rocksalt zirconium carbide (Fm3̄m) (-1% [111] uniaxial strain) was studied in CHGNet 0.3.0 (machine-learned potential), where its mean atomic volume equals 13.1 Å3/atom. In experiments on unstrained ZrC (Fm-3m), the volume is 12.98 Å³/atom (298 K, diffraction).
Within MACE-MPA-0 (machine-learned potential), Cu₂TlGaS₄ (I4̄) (remark: without LO-TO splitting) is found to have a highest-frequency Γ mode without LO–TO splitting of 295 cm^-1.
Within PET-MAD-S 1.6+D3(BJ) (machine-learned potential), AgAuBr₂Cl₂ (P1̄) (biaxial ε_∥ = -3%, (001) plane) is found to have a mean atomic volume of 25.3 Å3/atom.
Within r2SCAN meta-GGA, InCrO2 (R-3m) (+1% biaxial strain in the (11-20) plane) is found to have a near-Fermi-level density of states (DOS, window half-width ≈ 0.2 eV) of 0.029 states/eV per atom, a largest on-site spin moment of 2.606 Bohr magnetons, an E(ε) − E(0) of 2.851 meV/atom and an average of the two in-plane principal stresses (tension taken as positive) of 3.521 GPa.
fcc Ir (Fm-3m) was studied in PET-OMAD-S (machine-learned potential), where its polycrystalline shear modulus in the Voigt-Reuss-Hill approximation equals 260.1 GPa, its aggregate Young's modulus Y (VRH) equals 637.1 GPa, its C11 equals 675.4 GPa, its C12 equals 240.9 GPa, its C44 equals 293.4 GPa and its VRH Poisson's ratio equals 0.225. Measurements on Ir (Fm-3m) find a shear modulus of 220.6 GPa, a Young's modulus of 530 GPa (fcc, 298 K, annealed), a C11 of 580 GPa (single crystal, 300 K), a C12 of 242 GPa (single crystal, 300 K), a C44 of 256 GPa (single crystal, 300 K) and a Poisson's ratio of 0.26.
Within HSE06 hybrid DFT, tin sesquisulfide (Sn₂S₃) (C2/m) is found to have a calculated E_g of 0.68 eV. Measurements on Sn2S3 (Pnma) find a band gap of 1.15 eV (powder, optical measurement).
Within r2SCAN meta-GGA, La₂IrCuC (P4/mmm) is found to have a D_calc of 8.289 g/cm3, a ⟨d_NN⟩ of 2.493 Å, a unit-cell parameter a of 5.333 Å, a unit-cell edge length c of 3.843 Å and an average nearest-neighbor distance at the 2-coordinate Ir site of 1.921 Å.
Within GGA-PBEsol, Zr₄PtCu (Cmmm) is found to have a Debye temperature Θ_D from the average sound velocity of 279.6 K.
Sc₂Ru₃Pt (R3̄m) was studied in PBEsol+DMFT, where its highest long-lived on-site d-electron moment in the paramagnetic (PM) phase equals 0.132 Bohr magnetons, its largest instantaneous d-shell moment m_inst equals 1.548 Bohr magnetons and its effective mass enhancement equals 1.192.
Within GGA-PBEsol, silver aluminium selenide (AgAlSe₂) (R3̄m) is found to have a mean atomic volume of 22.8 Å3/atom. As measured, AgAlSe2 (I-42d) has a volume of 23.83 Å³/atom (diffraction).
VPt2Ni2 (C2/m) was studied in vdW-DF3-opt1, where its mean atomic volume equals 12.8 Å3/atom.
Within SevenNet-l3i5 (machine-learned potential), Ti2W2CN (I-4m2) (remark: without LO-TO splitting) is found to have a highest-frequency Γ mode without LO–TO splitting of 673 cm^-1.